Simulation summary

compound, space group, system, method, remark, result, observed
Sr₂Sc₂O₂S₃, "C2/m, monoclinic", -, r2SCAN, -, volume 19.8 Å³ per atom, -
TiPt8, I4/mmm, -, r2SCAN+SOC, -, formation energy -0.46 eV per atom, -
Ba₄AuZn, "P4/mmm, tetragonal", -, r2SCAN, -, lowest optical phonon at the zone centre (negative if imaginary) 18.33 cm⁻¹, -
ordered BiSeI₀.₇₅Cl₀.₂₅, "Cm, monoclinic", -, r2SCAN+D4, -, volume 34.3 Å³ per atom, -
Sc₃Pb, "Pm-3m, cubic", -, PET-OMat-S (machine-learned potential), without LO-TO splitting, highest zone-center phonon 204 cm⁻¹, -
CaAg₂SiSe₃S, "P1, triclinic", -, PBEsol, doubtful: it relaxed to a cell whose proportions differ from the given one's by over 8%, transverse speed of sound in a polycrystal 1.540 km/s; elastic Debye temperature 182.5 K, -
MoVB₄, "P6/mmm, hexagonal", -, PBEsol, -, "resistivity times mean free path, ρλ (in the basal plane) 7.218 10⁻¹⁶ Ω m²; resistivity times mean free path, ρλ (along c) 5.698 10⁻¹⁶ Ω m²; Poisson's ratio (Hill average) 0.230; longitudinal speed of sound in a polycrystal 9.511 km/s; transverse speed of sound in a polycrystal 5.630 km/s; elastic Debye temperature 923.0 K", -
ordered In₀.₈Al₀.₂As₀.₆Sb₀.₄, "R3m, rhombohedral", -1.5% biaxial strain in the (0001) plane, r2SCAN+rVV10+SOC, -, density of states within about 0.2 eV of the Fermi level 0.017 states/eV per atom, -
Sc6Bi2SbS3, C2/m, -, optB88-vdW, -, density of states within about 0.4 eV of the Fermi level 0.522 states/eV per atom, -
ordered Mg₀.₅Zn₀.₅S, "I-42d, tetragonal", -, HISS, -, volume 21.0 Å³ per atom, -
Sr2HfPtO6, C2/m, -1.5% biaxial strain in the (001) plane, r2SCAN+D3(BJ)-ATM, -, computed band gap 2.22 eV, -
δ-gallium selenide, -, -, PET-OMat-S+D3(BJ) (machine-learned potential), -, lowest optical phonon at the zone centre (negative if imaginary) 12.59 cm⁻¹, -
KSrP, "R-3m, rhombohedral", -, PBEsol, -, electron effective mass 0.22 electron masses, -
SnHfSi2O7, C2, -, HSE06, -, computed band gap 4.18 eV, -
ZrCuGa, "F-43m, cubic", -, PET-OMat-S (machine-learned potential), -, lowest optical phonon at the zone centre (negative if imaginary) 188.8 cm⁻¹, -
TaRu₅Si₄, "P4/mmm, tetragonal", at 2 GPa, r2SCAN, -, change in volume -0.698 %, -
Hf3TiZr4N2, Fmmm, -, PET-MAD-S 1.6 (machine-learned potential), -, shear modulus (Hill average) 59.89 GPa; Young's modulus (Hill average) 155.3 GPa; highest zone-centre vibration of the computed cell 556.7 cm⁻¹; energy of mixing from Hf2Zr2N and Ti2Zr2N in the P4/mmm structure 0.320 meV/atom; Poisson's ratio (Hill average) 0.297; longitudinal speed of sound in a polycrystal 4.780 km/s, -
γ-potassium nitrate, -, +1% biaxial strain in the (10-10) plane, r2SCAN, -, volume 15.1 Å³ per atom, "unstrained KNO3 (R3m): volume 15.53 Å³/atom (298 K, diffraction)"
ordered ZnSe₀.₅Te₀.₅, "Pmm2, orthorhombic", -, PBEsol, without LO-TO splitting, highest zone-center phonon 223 cm⁻¹, -
KLuO₂, "P6₃/mmc, hexagonal", +4.5% shear strain between [1-100] and [11-20], PBEsol, -, lowest optical phonon at the zone centre (negative if imaginary) 40.66 cm⁻¹, -
SrMgC2O6, R-3, -, PBEsol, without LO-TO splitting, highest zone-center phonon 1441 cm⁻¹, -
BaTiMnP₂O, "Pmmm, orthorhombic", on the lattice of BaTiMnAs2O, r2SCAN, -, computed band gap 0.00 eV, -
ordered Hf₀.₅Zr₀.₂₅Ti₀.₂₅O₂, "Cmm2, orthorhombic", -1.2% biaxial strain in the (001) plane, HSE06, -, volume 11.8 Å³ per atom, -
GaAl₄N₂As₃, "R3m, rhombohedral", +0.75% biaxial strain in the (0001) plane, r2SCAN, -, strain normal to the (0001) plane -0.363 %, -